DFT results

Fe5Ge in C2/m, (201) surface by r2SCAN -> γ_surf 2.18 J m-2
GaTa3C2 in P63/mmc, hexagonal by r²SCANh -> ρ 13.50 g cm⁻³, ΔE vs. competing phases -11 meV per atom
Ti6O7 in R-3, rhombohedral by r2SCAN -> magnetic moment per atom 0.00 μB per atom
Zn2BaO3 in Cmc21, orthorhombic by HSE06 -> smallest HSE06 direct gap between the first and second conduction bands near the band edge (up to 5 eV) 1.42 eV
Pd5ZrSi in P4/mmm, tetragonal, (001) surface plane, slab: large by the study of adsorption in BEEF-vdW (on RPBE's structures) -> standard deviation of the hydrogen adsorption energy over the BEEF-vdW ensemble 0.07 eV, standard deviation of the sulfur adsorption energy over the BEEF-vdW ensemble 0.20 eV, spread of the difference between the H* and S* binding energies across the BEEF-vdW ensemble 0.22 eV
V9Ta4 in R-3m, rhombohedral, (10-11) surface plane by r2SCAN -> work function φ 4.01 eV
SnCu2Th2 in P4/mbm, tetragonal, (201) surface plane by r2SCAN (remark: on (201), with the saddle 1.37 eV below the gas) -> dissociative adsorption barrier of gas-phase CO2 (r2SCAN) 0.00 eV
Mg6YLa in R-3m, rhombohedral, (01-18) surface plane by RPBE -> RPBE ΔE_ads(*H) -0.47 eV
CaRb2F4 in I4/mmm, tetragonal by r2SCAN -> enthalpy of formation -3.47 eV/atom
Pt2CsSe3 in R-3m, rhombohedral by r²SCAN+rVV10 -> mean atomic volume 27.9 Å³ per atom
LaSbO4 in C2/c, monoclinic, (110) surface plane by r2SCAN -> γ_surf 0.98 J m-2
MgSr2TeO6 in C2/m, monoclinic, (111) surface plane by r²SCAN+rVV10 -> γ_surf 1.57 J m-2
CsLaZnS3 in Cmcm by G0W0 with spin-orbit coupling -> calculated bandgap energy 4.22 eV
GaTaCo2 in Fm-3m, cubic by r2SCAN -> modulus of rigidity 107 GPa, Young's modulus E 276 GPa
Ta2Ca2O7 in Fd-3m, cubic by HSE06 -> calculated bandgap energy 3.79 eV
beta′-MoO3 by r2SCAN -> enthalpy of formation -2.07 eV/atom [experimental value: MoO3 (molybdite, Pnma): formation enthalpy -1.931 eV/atom (298 K)]
Ga2InHf2 in P4/mbm, tetragonal by r2SCAN -> mean atomic volume 18.8 Å³ per atom
Al4Hf2C5 in R-3m, rhombohedral, copper interstitial by r2SCAN -> binding energy Eb of one inserted Cu atom -1.68 eV, partial atomic volume of a single added Cu atom 7.3 Å3, net spin moment change of the simulation cell after inserting one copper atom 0.00 μB
CdNa2Ge2Se6 in Cc, monoclinic by r2SCAN -> mean atomic volume 27.9 Å³ per atom [experimental value: volume 27.11 Å³/atom (296 K, diffraction)]
Be16Si16BiAs31 in C2 by r²SCANh -> mean atomic volume 19.1 Å³ per atom
Ti2Sc2N3 in C2/m, monoclinic, (101) surface plane by r2SCAN -> γ_surf 1.81 J m-2
Sr2La2O5 in Cmce by r2SCAN -> compression modulus 109 GPa
Sn2Cd2SbAs3 in C2, monoclinic by r²SCAN+rVV10 -> ρ 5.69 g cm⁻³, ΔE vs. competing phases 11 meV per atom, cohesive energy 2.83 eV/atom, DOS at the Fermi level 0.00 per eV per atom
AlHf2Si2 in Immm, orthorhombic, (112) surface plane by r2SCAN -> work function φ 4.29 eV